SnGeO4 in P-42_1m, (100) surface plane, t_film = 6.9 Å
functional: SevenNet-0+D3(BJ) (machine-learned potential)
surface energy γ: 1.18 J/m²

In2GaAlP4 in Cm, V_P[0] center (site 5 of 8), supercell size: 32 atoms
functional: r2SCAN+rVV10
remark: doubtful
cell spin magnetic moment: 0.333 Bohr magnetons
largest single-site spin moment (m_max): 0.031 Bohr magnetons

CdHgZn2S4 in P3m1
functional: vdW-DF-cx
effective mass of electrons: 0.10 m₀

YSc4AlGaN7 in Cm
functional: DFT (PBEsol)
reciprocal of the direction-averaged inverse hole effective mass: 0.460 m₀
mixing enthalpy with respect to Cm YSc4Al2N7 and Cm YSc4Ga2N7: 0.227 meV/atom

Mo4S5SeTe2 in P3m1
functional: PBE+D3(BJ)
unit-cell parameter a: 3.250 angstrom
unit cell dimension c: 25.10 angstrom

MgO, thin film exposing the (110) face, ~7 Å thick, outermost Mg replaced by Zn
functional: DFT (PBEsol)
CBM depth below vacuum: 4.78 eV

HfSnGeSiO8 in P-1
functional: DFT (PBEsol)
calculated E_g: 1.85 eV

TaWN2 in P-6m2, (11-20) surface, 7.2 Å film
functional: DFT (PBEsol)
work function: 4.58 eV

Ni3Sn4 in C2/m, (110) surface plane, t_film = 7.6 Å
functional: DFT (PBEsol)
work function: 4.54 eV

Ta2O5 in Cmmm, Zr_Ta center, 25% Zr-doped
functional: DFT-LDA
unit-cell parameter a: 3.850 angstrom
lattice parameter b: 13.09 angstrom
unit cell dimension c: 3.870 angstrom
average distance from the dopant site to its 6 nearest neighbors: 2.071 angstrom
lattice volume change on a per-atom basis: 2.206 %

YAlO3 in R-3c, (11-20) surface, 10.5 Å film
functional: DFT (PBEsol)
E_vac − E_VBM: 6.58 eV

Al4TeSe2S in P3m1, As_Se center (site 2 of 2), substituted fraction x = 1/8
functional: PBE+D3(BJ)
ΔE_sub: 1.73 eV

ZrS2 in P2_1/c, (001) surface plane, t_film = 6.2 Å
functional: DFT (r2SCAN)
E_vac − E_VBM: 6.69 eV
measured: ZrS2 (P-3m1): ionisation energy = 6.9 eV (single crystal, (001) face, photoemission threshold)

MgBe2As2 in P-3m1, Be_Mg[0] center, 45-atom cell, μ_i = μ_i(pure element)
functional: DFT (r2SCAN)
E_f: 1.94 eV

Cd2HgSTe2 in Imm2, (010) surface plane, t_film = 8.9 Å
functional: PBE0@PBE
calculated E_g: 2.30 eV

orthorhombic NiSi in Pnma, (001) surface plane, t_film = 8.3 Å
functional: DFT (PBEsol)
electronic density of states near the Fermi level (within about 0.2 eV): 0.430 states/eV per atom

LaY5Ta2O14 in C2/m
functional: DFT (r2SCAN)
mean La–neighbor distance (4 nearest neighbors): 2.449 angstrom
mean Y–neighbor distance (4 nearest neighbors): 2.271 angstrom

WMo2 in C2/m
functional: PBE+rVV10L
electronic density of states near the Fermi level (within about 0.4 eV): 0.579 states/eV per atom

BaSn in Cmcm, (001) surface plane, t_film = 18.9 Å
functional: DFT (PBE)
surface energy γ: 0.47 J/m²

Hf3Ge3N8 in R3
functional: DFT (PBEsol)
remark: doubtful: it includes the strain energy of another functional's geometry
enthalpy of formation: -0.78 eV per atom

RbCdF3 in Pm-3m
functional: DFT (PBE)
arithmetic mean of the Voigt and Reuss shear moduli: 22.77 GPa
E_VRH: 60.03 GPa
elastic stiffness coefficient c11: 102.1 GPa
elastic stiffness coefficient c12: 31.37 GPa
elastic stiffness coefficient c44: 16.84 GPa
VRH Poisson's ratio: 0.318
measured: shear modulus = 25.7 GPa, C11 = 109.6 GPa, C12 = 37.3 GPa, C44 = 20.4 GPa, Poisson's ratio = 0.316 (cubic perovskite, 298 K, Hill average of single-crystal elastic constants, ultrasonic pulse)

ferroelectric orthorhombic ZrO2, (100) surface plane, t_film = 8.0 Å
functional: DFT (PBE)
E_vac − E_VBM: 7.13 eV

InGaAlP3 in P3m1, (11-20) surface plane, t_film = 5.9 Å
functional: DFT (PBE)
CBM depth below vacuum: 4.83 eV

Pb2SnSe3 in P-3m1
functional: DFT (r2SCAN)
enthalpy of formation: -0.59 eV per atom

Fe2Co, thin film exposing the (010) face, ~8 Å thick ({110} of the parent cubic lattice), outermost Fe replaced by Mn
functional: DFT (r2SCAN)
magnetic moment per atom: 2.73 μ_B/atom

Nb2Mo3 in C2/m, (001) surface plane, t_film = 13.7 Å
functional: DFT (PBEsol)
electronic density of states near the Fermi level (within about 0.2 eV): 0.783 states/eV per atom

Hf5CN4 in I4/m, H_i[0] center, supercell size: 30 atoms
functional: PW91
electronic density of states near the Fermi level (within about 0.4 eV): 0.267 states/eV per atom

Sc2In4O9 in Cm
functional: DFT (PBE)
effective mass of electrons: 0.26 m₀

BaCaZr2O6 in Imm2, (100) surface plane, t_film = 5.9 Å
functional: rigid-ion Morse (force field)
remark: doubtful: the cells may differ in a second way, such as a distortion that only some of them made, so their differences needn't come from the stated change
surface energy γ: 1.76 J/m²

vacancy-ordered double perovskite Cs2TeCl6
functional: DFT (PBEsol)
direction-averaged optical dielectric constant: 3.399
zero-frequency electronic refractive index (directional average): 1.844
n_e − n_o: 0.000

AlCu in P4/mmm, (110) surface plane, t_film = 11.8 Å
functional: PW91
electronic density of states near the Fermi level (within about 0.2 eV): 0.345 states/eV per atom

LaYAl6 in P-6m2, (11-20) surface plane, t_film = 9.6 Å
functional: DFT (r2SCAN)
work function: 3.60 eV